First-principles data

Crystal & Space group & Theory & Average volume per atom [Å³/atom] & observed \\
\hline
Li$_9$MoTc$_7$O$_{32}$ & Amm2 & r²SCAN & 12.9 & - \\
ThRh$_2$Si$_2$ & I4/mmm & r²SCAN & 17.1 & - \\
Co$_9$H & P$\bar{3}$m1 & r²SCAN & 10.0 & - \\
LuTaIr2 & Fm-3m & r²SCAN & 17.3 & - \\
Li$_2$MgCdBi$_2$ & P$\bar{4}$m2 & r²SCAN+rVV10 & 26.0 & - \\
half-Heusler LuPtBi & F$\bar{4}$3m & r²SCAN & 24.2 & - \\
Na$_2$Pt & P6/mmm & GGA-PBE & 19.4 & - \\
Cs2AlF5 & P4/mmm & PBE0 & 21.2 & Cs2AlF5 (Pmn21): volume = 19.29 Å³/atom (295 K, diffraction) \\